Computed values

Compound  Space group  Case  Theory  Result  measured
CaTh2Sc  Fm-3m  -  r2SCAN meta-GGA  formation energy 0.2 eV per atom  -
ZrTcO4  I-4m2  -  r2SCAN meta-GGA  shear modulus μ 52 GPa; Young's modulus of elasticity 141 GPa  -
B6Sb  R-3m  (10-14) facet  r2SCAN meta-GGA  surface energy per unit area 1.6 J/m²  -
gamma-iron oxyhydroxide  Cmc2_1  -  r2SCAN+U+rVV10  formation energy -1.5 eV per atom  formation enthalpy -1.424 eV per atom (at 298 K, by acid-solution calorimetry)
calcium carbonate (CaCO3)  R3m  -  r2SCAN meta-GGA  atomic volume 11 Å3/atom  CaCO3 (R-3c): volume 12.24 Å³/atom (diffraction)
CrTa8Nb7S8  P4mm  -  r2SCAN+rVV10  energy gain of the FM state over the most stable alternative spin configuration -18 meV per magnetic atom  -
BaBiMgOsO6  R3  -  HSE06 hybrid DFT  max. atomic moment 1.35 μ_B; Js 0.00 T; energy gain of the FM state over the most stable alternative spin configuration -29 meV per magnetic atom  -
CmPS3  P2_1/c  -  r2SCAN+rVV10  formation energy -1.1 eV per atom  -